Calculated properties

According to DFT (PBEsol), FePt3Ni8 (P2/m) ((100) biaxial strain, ε = +3%) has a theoretical E_g of 0.00 eV. At the HSE12s+SOC level, HfNi6Ge6 (P6/mmm) shows a theoretical E_g of 0.00 eV. At the vdW-DF-C09 level, Pt5Au (P4/mmm) shows a theoretical E_g of 0.00 eV. At the MN15-L level, Nb3CoNi2Si3 (P3m1) shows a theoretical E_g of 0.00 eV. According to hybrid DFT (HSE06), Ag2BiScSe4 (Amm2) has a theoretical E_g of 1.40 eV. According to DD-RSH-CAM, LuBiC3N6 (R3) has a theoretical E_g of 4.62 eV. At the HISS+SOC level, Ta2V3W (R-3m) shows a theoretical E_g of 0.00 eV. At the DFT-LDA level, Ti3W2Rh (P4/mmm) shows a theoretical E_g of 0.00 eV. According to GAM, Hg2GeTe4 (I-4) ((100) biaxial strain, ε = -3%) (remark: doubtful: the gap is so narrow that the bands may be crossed or inverted) has a theoretical E_g of 0.09 eV. Experiment gives unstrained Hg2GeTe4 (I-4) a band gap of 0.4 eV (polycrystal, Goldsmid-Sharp estimate from the measured Seebeck maximum). At the HSEsol level, orthorhombic nickel monosilicide (Pnma) shows a theoretical E_g of 0.00 eV. In experiments on it, the band gap is 0 eV (a metal, no gap). According to N12, Sr3MoO6 (P21/c) has a theoretical E_g of 2.31 eV. At the N12-SX level, In2AsPS6 (Pmmm) shows a theoretical E_g of 2.00 eV. According to hybrid DFT (HSE06), Ba2PtNiS6 (Fm-3m) has a theoretical E_g of 0.00 eV. At the TM level, BaRhF6 (barium hexafluororhodate(IV)) (R-3m) shows a theoretical E_g of 0.00 eV. According to hybrid DFT (HSE06), Pb3O4 (P21/c) (on the lattice of Sn3O4) has a theoretical E_g of 2.76 eV. When unstrained Pb3O4 (red lead, P42/mbc) is measured, the band gap is 2.14 eV. At the vdW-DF level, B5PAs2Sb2 (I-4m2) shows a theoretical E_g of 0.80 eV.